{"compound": "MgBe5B4O12", "space_group": "P2/m", "method": "r2SCAN meta-GGA", "calculated E_gap [eV]": 6.12}
{"compound": "alpha-quartz GeO2", "space_group": "P3221", "system": "(0001) surface, 7.7 Å film", "method": "DFT-LDA", "E_vac − E_VBM [eV]": 8.52}
{"compound": "triclinic Mg₂Pb₂SSe₃", "space_group": "P1, triclinic", "system": "neutral selenium-on-sulfur antisite defect (next to 2 Mg and 4 Pb), 32-atom cell, from the pure elements", "method": "DFT-LDA", "remark": "doubtful: it includes the strain energy of another functional's geometry", "E_f [eV]": 0.22}
{"compound": "monoclinic GaAl₃B₂N₆", "space_group": "Cm, monoclinic", "system": "neutral boron vacancy (site 2 of 2), 36-atom cell", "method": "DFT-LDA", "M_tot per cell [μB]": 1, "maximum spin magnetic moment on a single atom [μB]": 0.162}
{"compound": "cubic barium yttrium niobate", "space_group": "Fm3̄m, cubic", "experimental value": "a = 8.434 Å (295 K, powder XRD), density = 6.11 g/cm³", "method": "DFT (PBE)", "unit cell dimension a [Å]": 8.515, "crystallographic density Dx [g cm⁻³]": 5.943, "average nearest-neighbor distance [Å]": 2.234, "smallest interatomic separation [Å]": 2.009}
{"compound": "rhombohedral aluminium trifluoride", "experimental value": "a = 4.925, c = 12.448 Å (VF3 type)", "method": "DFT (PBEsol)", "unit cell dimension a [Å]": 4.941, "c [Å]": 12.58}
{"compound": "WS2", "space_group": "P63/mmc", "system": "sheet, 1 layer", "experimental value": "WS2 (monolayer 1H, P63/mmc): optical gap = 2.1 eV (monolayer, 78 K, photoluminescence)", "method": "HSE06 hybrid DFT", "calculated E_gap [eV]": 2.41}
{"compound": "PVC₂", "system": "nanosheet", "method": "DFT-LDA", "remark": "doubtful", "E_vac − E_VBM [eV]": 6.54}
{"compound": "silicon(IV) oxide", "system": "slab cut parallel to the (100) plane, about 8 Å thick, with Se for the outermost O", "method": "HSE06 hybrid DFT", "E_vac − E_VBM [eV]": 6.53}
{"compound": "tetragonal ordered Hf₀.₅Zr₀.₅O₂", "space_group": "P4̄m2, tetragonal", "system": "fluorine on the oxygen site (next to 2 Zr), 12.5% F", "method": "DFT (PBE)", "c [Å]": 5.207, "mean dopant–neighbour distance over the 2 closest atoms [Å]": 2.286, "relative change in mean atomic volume [%]": 1.645}
{"compound": "monoclinic Sr₂CaMgC₄O₁₂", "space_group": "Pm, monoclinic", "method": "DFT (PBEsol)", "CBM effective mass [m0]": 1.97}
{"compound": "tetragonal MnFe₂Co", "space_group": "P4mm, tetragonal", "method": "DFT (PBEsol)", "N(E) within ~0.4 eV of EF [states/eV per atom]": 0.970, "spin polarization near the Fermi level [%]": 33.02, "maximum spin magnetic moment on a single atom [μB]": 2.538}
{"compound": "monoclinic VSeO₄", "space_group": "P2₁/c, monoclinic", "method": "HSEsol", "calculated width of the largest electronic gap close to EF [eV]": 3.153, "calculated energy gap between occupied and unoccupied states [eV]": 3.153, "maximum spin magnetic moment on a single atom [μB]": 0.712}
{"compound": "NiAl3", "space_group": "R-3m", "system": "(11-20) surface, 8.6 Å film", "method": "SevenNet-l3i5 (machine-learned potential)", "surface energy per unit area [J/m²]": 1.18}
{"compound": "Ir3Pt", "space_group": "P63/mmc", "system": "(0001) surface, 6.7 Å film", "method": "DFT (PBEsol)", "surface energy per unit area [J/m²]": 2.22}
{"compound": "tetragonal Li₄RhH₄", "space_group": "I4/m, tetragonal", "system": "(001) facet, 4.0 Å film", "method": "DFT (PBEsol)", "N(E) within ~0.2 eV of EF [states/eV per atom]": 0.237}